{"formula": "In4NAs3", "sg": "Pmm2", "xc": "SOGGA", "N(E) within ~0.2 eV of EF [states/eV per atom]": 0.053}
{"formula": "ordered Sn₀.₆Si₀.₃Ge₀.₁", "sg": "No. 160", "case": "at 4.5 GPa", "xc": "DFT (PBEsol)", "remark": "without LO-TO splitting", "ω_max(Γ) [cm⁻¹]": 385}
{"formula": "BAl₂P₂As", "sg": "No. 119", "xc": "DFT (PBEsol)", "bulk elastic modulus [GPa]": 98}
{"formula": "CdNa₂STe", "sg": "No. 156", "xc": "SOGGA", "CBM effective mass [mₑ]": 0.13}
{"formula": "Bi₃GaAl₂Rb₃H₃", "sg": "No. 146", "case": "+2% uniaxial strain along [1-100]", "xc": "SevenNet-0+D3(BJ) (machine-learned potential)", "remark": "without LO-TO splitting", "ω_max(Γ) [cm⁻¹]": 1581}
{"formula": "ordered Ca₂NCl₀.₅I₀.₅", "sg": "No. 187", "case": "-3% uniaxial strain along [11-20]", "xc": "DFT-LDA", "theoretical lowest direct band-gap energy E_dir [eV]": 2.217}
{"formula": "ordered K₀.₅Na₀.₅TlCl₂", "sg": "No. 10", "xc": "mBEEF", "CBM effective mass [mₑ]": 0.82}
{"formula": "corundum-type Ti2O3", "sg": "R-3c", "xc": "DFT-LDA", "V/N [A^3/atom]": 10.0, "experiment": "volume = 10.53 Å³/atom (diffraction)"}
{"formula": "Al₃PtRu₂", "sg": "No. 65", "xc": "MS-B86bl", "N(E) within ~0.2 eV of EF [states/eV per atom]": 0.240}
{"formula": "ordered LaAgZn₀.₅Hg₀.₅Ga₂", "sg": "No. 21", "xc": "HSE06 hybrid DFT", "formation energy per atom [eV/atom]": -0.53}
{"formula": "Ga₃ZnSr₃Si₂", "sg": "No. 189", "xc": "MACE-MPA-0 (machine-learned potential)", "remark": "without LO-TO splitting", "ω_max(Γ) [cm⁻¹]": 222}
{"formula": "GaTa₂C MAX phase", "case": "+2.4% biaxial strain in the (0001) plane", "xc": "HSE06 hybrid DFT", "lowest zone-centre optic mode frequency (negative when imaginary) [cm⁻¹]": 65.17}